Computed values

ordered HgSe$_{0.25}$S$_{0.75}$ in #6
functional: r²SCAN+D4
theoretical density: 7.90 g/cc
decomposition energy ΔE$_d$ (compound minus competing phases): 30 meV atom⁻¹

Be2As2O7 in P1
functional: r²SCAN+rVV10
shear modulus: 42.4 GPa
Young's modulus of elasticity: 101 GPa

Fe(OH)$_3$·H$_2$O in #7
functional: r²SCAN+U+rVV10
theoretical density: 2.99 g/cc
decomposition energy ΔE$_d$ (compound minus competing phases): 35 meV atom⁻¹

RbZnSb in #129
functional: DFT-r2SCAN
V/N: 31.1 Å^3/atom

iron phosphate in #9
functional: DFT-PBE
V/N: 17.9 Å^3/atom
experiment: FePO4 (P3121): volume 13.62 Å³/atom (173 K, diffraction)

TmPt$_4$Tl in #216
functional: DFT-r2SCAN
theoretical density: 17.49 g/cc
decomposition energy ΔE$_d$ (compound minus competing phases): 69 meV atom⁻¹
total DOS at the Fermi energy: 0.52 per eV per atom

BaZn(CN)$_4$ in #13
functional: DFT-r2SCAN
V/N: 20.0 Å^3/atom

Si(BO$_3$)Cl in #2
functional: r²SCAN+rVV10
remark: without LO-TO splitting
ω$_{max}$(Γ): 1323 cm^-1

Ag$_4$WO$_4$ in #216
functional: DFT-r2SCAN
calculated E$_{gap}$: 2.66 eV

orthorhombic lanthanum ferrite
functional: DFT-HSE06
total magnetic moment per atom: 0.00 Bohr magnetons per atom
experiment: saturation moment per atom 0.0088 μB (orthorhombic perovskite, single crystal, in a saturating field, weak ferromagnetic moment of canted antiferromagnet)

LaNiAs in #198
functional: DFT-r2SCAN
theoretical density: 7.18 g/cc
decomposition energy ΔE$_d$ (compound minus competing phases): 201 meV atom⁻¹
atomisation energy per atom: 4.84 eV atom⁻¹
total DOS at the Fermi energy: 0.13 per eV per atom

LuAgTe2 in P3m1
functional: r²SCAN+rVV10
V/N: 30.5 Å^3/atom

CaMn$_2$O$_4$ in #43
functional: a study of an altermagnet's splitting in HSE06 (with r²SCAN's k-mesh correction)
remark: from a coarse k-mesh
HSE06-calculated average altermagnetic (AM) splitting of opposite-spin bands: 0.018 eV

La$_3$Fe$_2$Re$_2$O$_{12}$ in #1
functional: DFT-r2SCAN
remark: the magnetic order is undecided
largest atom-resolved magnetic moment: 3.64 μB
spontaneous magnetization: 0.24 T
magnitude of the spin polarisation P at the Fermi energy: 100 %
energy of the lowest non-ferromagnetic order relative to the ferromagnetic state: 1.7 meV per magnetic atom

ZrCo5 in F-43m
functional: DFT-r2SCAN
total magnetic moment per atom: 1.28 Bohr magnetons per atom

Fe$_8$Zn$_2$C in #65
functional: DFT-r2SCAN
theoretical density: 7.77 g/cc
atomisation energy per atom: 4.28 eV atom⁻¹
total DOS at the Fermi energy: 0.539 per eV per atom

SrPt$_4$Si$_4$ in #137
functional: DFT-r2SCAN
calculated E$_{gap}$: 0.00 eV

RbScS$_2$ in #166
functional: r²SCAN+rVV10
theoretical density: 3.37 g/cc
decomposition energy ΔE$_d$ (compound minus competing phases): -60 meV atom⁻¹
atomisation energy per atom: 4.82 eV atom⁻¹

uranium diarsenide in #129
functional: DFT-PBE
total magnetic moment per atom: 0.00 Bohr magnetons per atom

Bi2O3 in Pnma
functional: DFT-r2SCAN
theoretical density: 10.10 g/cc
decomposition energy ΔE$_d$ (compound minus competing phases): 110 meV atom⁻¹
atomisation energy per atom: 3.79 eV atom⁻¹
experiment: Bi2O3 (P21/c): cohesive energy 1735.6 kJ/mol (298.15 K, enthalpy of atomisation at 298 K); Bi2O3 (monoclinic, P21/c): density 9200 kg/m³, or 9.2 g/cm³

K$_3$VSe$_4$ in #161
functional: DFT-PBE
V/N: 32.4 Å^3/atom

NiAuGe2 in P-3m1
functional: DFT-r2SCAN
formation energy from the elements: -0.09 eV atom⁻¹

ordered Sn$_{0.5}$Si$_{0.5}$P in #122
functional: DFT-HSE06
theoretical density: 4.04 g/cc
decomposition energy ΔE$_d$ (compound minus competing phases): 196 meV atom⁻¹

MgNiH$_6$ in #131
functional: DFT-r2SCAN
V/N: 7.7 Å^3/atom